Relaxed structures from a DFT study of Sb on Dy's site in Dy2O3 (Ia-3)

They can include metastable forms and reference structures, such as a clean host or a free molecule. Learned potentials proposed many of the starting structures, and made any amorphous part.

A periodic cell (Dy31O48Sb, charge -1, atomic moments summing to 0.6 μB), relaxed in r2SCAN with forces of up to 0.11 eV/Å left:
80
Lattice="0 0 -10.5989 0 10.5989 0 10.5989 0 0" pbc="T T T"
Dy 7.968 7.632 -10.592
Dy 2.674 8.257 -10.582
O 3.792 1.367 -9.566
O 6.774 3.937 -9.553
O 1.501 6.631 -9.556
O 9.027 9.184 -9.397
O 9.393 1.571 -9.186
O 1.034 3.793 -9.234
O 6.343 6.795 -9.228
O 4.282 9.106 -9.222
O 6.63 1.045 -9.098
O 3.918 4.25 -9.112
O 9.218 6.315 -9.109
O 1.414 9.394 -9.03
Dy 5.283 2.643 -8.297
Dy 10.578 7.923 -8.259
Dy 2.303 5.284 -7.958
Dy 7.603 5.292 -7.955
Dy 2.965 10.59 -7.972
Dy 8.256 0.019 -7.926
Dy 10.589 2.629 -7.635
Dy 5.304 7.952 -7.607
O 1.366 1.035 -6.808
O 9.225 4.254 -6.798
O 3.93 6.339 -6.805
O 6.66 9.55 -6.777
O 4.249 1.489 -6.682
O 6.338 3.796 -6.67
O 1.047 6.774 -6.663
O 9.552 9.096 -6.634
O 1.488 3.919 -6.35
O 9.106 1.379 -6.318
O 6.801 6.668 -6.342
O 3.802 9.226 -6.347
Dy 5.298 0 -5.302
Dy 10.598 -0.001 -5.302
Dy 2.642 2.304 -5.317
Dy 7.951 2.994 -5.296
Dy 5.298 5.299 -5.302
Dy 10.598 5.299 -5.302
Dy 2.645 7.604 -5.309
Dy 7.954 8.294 -5.287
O 6.795 1.372 -4.257
O 3.795 3.93 -4.263
O 9.108 6.679 -4.253
O 1.491 9.219 -4.286
O 1.044 1.502 -3.97
O 9.549 3.824 -3.94
O 4.258 6.802 -3.934
O 6.347 9.109 -3.922
O 3.937 1.048 -3.827
O 6.667 4.259 -3.799
O 1.371 6.344 -3.806
O 9.23 9.563 -3.796
Dy 5.292 2.646 -2.997
Dy 0.008 7.969 -2.969
Dy 2.34 10.58 -2.678
Dy 7.631 0.009 -2.633
Dy 2.993 5.305 -2.65
Dy 8.293 5.314 -2.646
Dy 0.018 2.675 -2.344
Dy 5.313 7.955 -2.307
O 9.183 1.204 -1.573
O 1.378 4.283 -1.494
O 6.678 6.348 -1.492
O 3.966 9.553 -1.505
O 6.314 1.492 -1.382
O 4.253 3.803 -1.375
O 9.562 6.806 -1.37
O 1.203 9.028 -1.418
O 1.57 1.415 -1.207
O 3.822 6.661 -1.051
O 9.095 3.967 -1.048
O 6.805 9.231 -1.038
Sb 0 0.001 -0.001
Dy 5.298 0 -0.003
Dy 7.922 2.341 -0.021
Dy 2.628 2.966 -0.011
Dy 5.298 5.299 -0.003
Dy 10.597 5.299 -0.002
